We ran r2SCAN meta-GGA on PtCu5 (space group Cmmm) and found that its mean atomic volume is 12.2 Å3/atom.
We ran DFT (PBEsol) on the neutral Th vacancy in thorium diantimonide (ThSb$_2$) (space group Cmme) ((110)-oriented, in-plane biaxial strain of +1.5%, supercell size 24 atoms) and found that its density of electronic states g(E) within roughly 0.4 eV on either side of the Fermi level is 0.659 states/eV per atom.
We ran DFT (PBE) on La$_2$IrAgSb$_2$(11$\bar{2}$0) surface (space group R3m) (4.7 Å thick film) and found that its average nearest-neighbor distance is 2.772 Å, its distance between the top and bottom atomic planes of the slab is 3.691 Å and its smallest interatomic separation is 2.642 Å.
When ordered Zr$_{0.5}$Ti$_{0.5}$SiN$_2$O (space group P1) is calculated with LDA+U (remark: doubtful: it includes the strain energy of another functional's geometry), the enthalpy of mixing ΔH$_{mix}$ from the Cc end members TiSiN$_2$O and ZrSiN$_2$O is 7.316 meV/atom.
We ran PBEsol+D3(BJ) on triarsenic acid (H$_5$As$_3$O$_{10}$) (space group P$\bar{1}$) and found that its calculated band-gap energy is 3.09 eV.
When a sheet of VGe2As (space group R3m) (3 layers) is calculated with DFT-LDA, the energy of cleavage is 0.82 J/m2.
When the neutral N vacancy in rock-salt zirconium nitride (space group Fm$\bar{3}$m) (simulation box of 32 atoms) is calculated with DFT (PBE), the density of electronic states g(E) within roughly 0.4 eV on either side of the Fermi level is 0.351 states/eV per atom.
When neutral H at an interstitial site in ordered MgS$_{0.25}$Te$_{0.75}$ (space group P3m1) (simulation box of 32 atoms) is calculated with r2SCAN meta-GGA, the M$_{tot}$ per cell is 1 μB and the largest local spin magnetic moment μ$_{spin}$ is 0.361 μB.
When a sheet of PbZrS$_2$F$_2$ is calculated with DFT (PBEsol) (remark: doubtful), the ionization energy is 6.72 eV.
When BaSrTiSnO$_6$ (space group Pmmm) is calculated with MACE-MPA-0 (machine-learned potential), the K$_0$ is 149 GPa.
When gallium fluoride (GaF$_3$) (space group R$\bar{3}$c) is calculated with PBE+D3(BJ), the calculated maximum gap around the Fermi energy is 4.463 eV and the calculated electronic gap between occupied and empty levels is 4.463 eV. Experiment gives GaF3 (R-3c) a band gap of 9.8 eV.
We ran DFT (PBEsol) on Hf2Pd (space group I4/mmm) and found that its a-axis length is 3.261 Å, its unit-cell parameter c is 10.64 Å, its mass density is 13.61 g cm⁻³, its average nearest-neighbor distance is 2.853 Å and its smallest interatomic separation is 2.853 Å. As measured, it has a = 3.251, c = 11.061 Å (X-ray powder diffraction).
When substitutional Te on the I site (next to 2 Cd) in ordered Cd$_{0.5}$Hg$_{0.5}$I$_2$ (space group P$\bar{4}$m2) (25% Te doping) is calculated with PBEsol+D3(BJ) (remark: doubtful), the M$_{tot}$ per cell is 0.291 μB and the largest local spin magnetic moment μ$_{spin}$ is 0.141 μB.
We ran DFT (PBE) on HfSnO$_4$(001) surface (space group P2$_1$/c) (10.8 Å thick film) and found that its calculated band-gap energy is 2.22 eV.
When TiAl$_2$ (space group Cmcm) is calculated with SevenNet-0 (machine-learned potential), the mean atomic volume is 16.1 Å3/atom. When TiAl2 (Cmmm) is measured, the volume is 16.09 Å³/atom (diffraction).
We ran MACE-MPA-0 (machine-learned potential) on Eu$_3$LuHg$_2$Cd$_2$ (space group P$\bar{4}$m2) and found that its heat of formation is -0.42 eV atom⁻¹.